At the r²SCAN level, γ-CuTi-type TiAg shows a volume per atom of 17.1 Å³/atom. In the lab, TiAg (P4/mmm) shows a volume of 17.17 Å³/atom (diffraction).

At the PET-OMAD-S+D3(BJ) (machine-learned potential) level, In₂GaAlSb₄ in R3m, #160 shows a volume per atom of 30.5 Å³/atom.

According to PBEsol, CePt4In in F-43m (-2% biaxial strain in the (001) plane) has a volume per atom of 17.8 Å³/atom.

According to rev-vdW-DF2, Hf₂TiS₄Se₂ in Cm, #8 ((001) plane strained biaxially by +1%) has a volume per atom of 22.3 Å³/atom.